Simulation summary

| Formula | Space group | Case | Method | Remark | Result | observed |
|---|---|---|---|---|---|---|
| Cu4NiSi2S7 | P1 | Ga substituting for Si, 1 in 4 | GGA-PBEsol | - | DOS within ~0.4 eV of EF 0.485 states/eV per atom; spin polarisation of the electronic states near the Fermi level -11.47 %; total magnetization of the cell 2.054 Bohr magnetons; largest atomic spin magnetic moment 0.657 Bohr magnetons | - |
| V2Al3 | P4132 | (001) surface, film 6.6 angstroms in thickness | HSE06 hybrid DFT | - | calculated Eg 0.00 eV | - |
| Sc4Sb2PS | Cmmm | - | vdW-DF3-opt2 | - | volume 21.7 Å3/atom | - |
| Ti4MnSe8 | F-43m | - | GGA-PBEsol | - | volume 21.4 Å3/atom | - |
| Pd3Cu4 | R-3 | Zn-for-Cu substitution (next to 8 Cu), 1 out of 16 | rSCAN | doubtful | DOS within ~0.4 eV of EF 0.387 states/eV per atom | - |
| BaLaAgS3 | P21/m | - | BLYP | - | CBM effective mass 0.78 m_0 | - |
| rutile-type RuO2 | - | - | r2SCAN meta-GGA | - | volume 10.4 Å3/atom | volume = 10.46 Å³/atom (diffraction) |
| LaY2Sc2 | P4/mbm | (101) surface, 11.5 Å film | vdW-DF3-opt1 | doubtful: it includes the strain energy of another functional's geometry | E_surf 1.14 J/m2 | - |